Simulation summary

Within a Pourbaix diagram (r2SCAN+rVV10, with tabulated energies of ions and oxides), Bi4Te3Se3 [R-3m] is found to have a maximum percentage of non-O, non-H atoms lost to dissolution or gas evolution at pH 7 from −0.7 to 0.7 V of 60 %, a V(O-containing solid products)/V(parent) at maximum ΔG_pbx over −0.7 to 0.7 V, pH 7 of 0.7 and a worst-case Pourbaix instability (pH = 7, E = −0.7 to 0.7 V) of 0.73 eV atom⁻¹.
double perovskite Ba2MnWO6 was studied in DFT-PBE, where its density ρ equals 7.19 g/cm^3, its E_compound − E_competing phases equals 13 meV per atom and its cohesion energy equals 5.93 eV atom⁻¹.